DFT results

Q: What does GGA-PBEsol give for Ta<sub>2</sub>Mo<sub>2</sub>CN<sub>3</sub> (space group C2/m)?
A: The density is 12.35 g/cm³, the mean distance to the nearest neighbour is 2.153 Å, the lattice constant a is 12.05 Å, the lattice constant b is 2.948 Å, the lattice constant c is 5.054 Å and the β of the conventional cell is 114.4 °.

Task: estimate the GW (G₀W₀@PBEsol) result for InPS<sub>3</sub> (space group Immm).
Answer: computed band gap 2.65 eV

Task: estimate the GFN1-xTB (tight binding) result for NbWMo<sub>2</sub>S<sub>8</sub> (space group P3m1).
Answer: volume 17.2 Å³/atom

Q: What does LDA give for PbCd3S4 (space group R3m)?
A: The volume is 26.3 Å³/atom.

Q: What does GGA-PBEsol give for Co2PtPdSi2 (space group P-4m2) (+3% uniaxial strain along [001])?
A: The density of states within about 0.2 eV of the Fermi level is 0.524 states/eV per atom, the energy relative to the unstrained cell is 10.28 meV/atom and the uniaxial stress, positive in tension is 7.787 GPa.

Q: What does HSE06@PBE give for CaB<sub>2</sub>SnO<sub>6</sub> (space group R-3) (external pressure of 6 GPa)?
A: The computed band gap is 6.17 eV.

Q: What does GGA-PBE give for TaW<sub>2</sub> (space group I4/mmm)?
A: The volume is 16.6 Å³/atom.

Task: estimate the GGA-PBEsol result for Mg<sub>2</sub>ScNbO<sub>6</sub> (space group Pmm2) (remark: doubtful).
Answer: hole mass (harmonic mean over directions) 2.314 m_e

Task: estimate the optB88-vdW result for TaWSe4 (space group P-6m2) (+2% uniaxial strain along [11-20], other dimensions held).
Answer: density of states within about 0.2 eV of the Fermi level 0.438 states/eV per atom

Q: What does GFN1-xTB (tight binding) give for In<sub>2</sub>GaAlN<sub>4</sub> (space group P2<sub>1</sub>)?
A: The lowest optical phonon at the zone centre (negative if imaginary) is 69.22 cm⁻¹.

Q: What does GGA-PBEsol give for Cd<sub>2</sub>TiSnO<sub>6</sub> (space group R3) (biaxially strained by -2% in the (0001) plane)?
A: The lattice constant a is 5.273 Å, the lattice constant c is 15.22 Å, the density is 6.627 g/cm³, the mean distance to the nearest neighbour is 2.010 Å, the shortest distance from Ti to its first shell of neighbours is 1.898 Å and the longest distance from Ti to its first shell of neighbours is 2.052 Å.

Q: What does SevenNet-0 (machine-learned potential) give for Al4P2AsSb (space group Pmm2) (+3% uniaxial strain along [001]) (remark: without LO-TO splitting)?
A: The highest zone-center phonon is 382 cm-1.

Q: What does PET-OMat-S+D3(BJ) (machine-learned potential) give for MnBi2Te4 (space group R-3m) (+1.5% uniaxial strain along [11-20]) (remark: not the ground state)?
A: The energy relative to the unstrained cell is 0.904 meV/atom and the uniaxial stress, positive in tension is 0.628 GPa.

Task: estimate the rVV10 result for Ga<sub>2</sub>NBr (space group P3m1) (remark: doubtful: the gap is so narrow that the bands may be crossed or inverted).
Answer: computed band gap 0.06 eV

Task: estimate the HSE06@PBE result for a 2D sheet of BiSbSe<sub>3</sub> (remark: doubtful).
Answer: ionization potential 5.86 eV

Q: What does GGA-PBE give for a 2D sheet of VSeTe (biaxial in-plane strain ε = -0.5%)?
A: The ionization potential is 5.20 eV.

Task: estimate the SevenNet-0 (machine-learned potential) result for Rb2Sn2O5 (space group P4/mmm) (+2.4% uniaxial strain along [100]).
Answer: volume 17.1 Å³/atom

Q: What does r2SCAN+D4 give for MgZn<sub>3</sub>O<sub>4</sub> (space group Amm2) (under uniaxial strain of +2% in the [100] direction)?
A: The computed band gap is 1.80 eV.
As measured, Mg0.25Zn0.75O (alloy, wurtzite, P63mc) has a band gap of 3.8 eV (film, 300 K, optical absorption).

Q: What does CHGNet 0.3.0 (machine-learned potential) give for TaV2MoO6 (space group R3) (+1% uniaxial strain along [0001], other dimensions held) (remark: doubtful: it relaxed to a cell whose proportions differ from the given one's by over 8%)?
A: The energy relative to the unstrained cell is 0.449 meV/atom and the uniaxial stress, positive in tension is 1.224 GPa.

Q: What does PET-OMat-S (machine-learned potential) give for TmCu2In (space group Fm-3m)?
A: The formation energy is -0.33 eV/atom.

Task: estimate the PET-OMat-S (machine-learned potential) result for MgZnO<sub>2</sub> (space group P-4m2) (shear strain of +5.4% between the [110] and [001] directions).
Answer: energy relative to the unstrained cell 7.915 meV/atom and shear stress 3.856 GPa

Task: estimate the GGA-PBEsol result for rhombohedral double perovskite Ba<sub>2</sub>BiTaO<sub>6</sub> (biaxially strained by +1.6% in the (10-10) plane) (remark: doubtful: the cells may differ in a second way, such as a distortion that only some of them made, so their differences needn't come from the stated change).
Answer: volume 15.8 Å³/atom

Task: estimate the PBE0 result for Cu<sub>2</sub>InScO<sub>4</sub> (space group P-3m1).
Answer: computed smallest direct gap 3.912 eV

Q: What does GGA-PBEsol give for VZn<sub>2</sub>Ge (space group P4/mmm)?
A: The density of states within about 0.2 eV of the Fermi level is 0.841 states/eV per atom, the mean Fermi velocity is 2.906 10⁵ m/s, the spin polarisation near the Fermi level is 46.96 % and the largest spin moment on one atom is 0.580 μB.